DFT results

crystal, space group, case, observed, functional, result
orthorhombic HfZr2Pt4Ge2Si2, Immm, -, -, PET-OMat-S (machine-learned potential), G_VRH 69.19 GPa; Young's modulus (Voigt–Reuss–Hill average) 183.4 GPa; ν_VRH 0.325; polycrystalline longitudinal sound velocity 4.711 km s⁻¹; transverse elastic wave velocity in the polycrystal 2.397 km s⁻¹; Debye characteristic temperature from elastic data 312.1 K
tetragonal Yb4SiSe3, I4/mmm, -, -, PET-OMat-S (machine-learned potential), V/N 23 Å³ per atom
CrIrTe, Cmcm, -, -, SCAN+rVV10, reflectance at 589 nm 52.91 %; refractive index at 589 nm 5.177; imaginary refractive index (589 nm) 2.412; refractive index at 193 nm 1.551; imaginary refractive index (193 nm) 2.001
orthorhombic CoNi4Cu3, Cmmm, -, -, EAM (force field), V/N 11 Å³ per atom
fluorite-type PtSn2, -, +0.75% biaxial strain parallel to (111), unstrained PtSn2 (Fm-3m): volume = 22.25 Å³/atom (diffraction), r²SCAN+SOC, V/N 23 Å³ per atom
Ba3HfZr2As6, C2/m, on the lattice of Ba3HfZr2P6, -, BEEF-vdW, DOS within ~0.4 eV of EF 0.213 states/eV per atom
tetragonal Co4Al3Si, P4/mmm, under an applied pressure of 5 GPa, -, r²SCAN, V/N 11 Å³ per atom
rhombohedral BiAlO3, R3c, -1% biaxial strain in the (10-10) plane, -, vdW-DF2, calculated electronic band gap 3.1 eV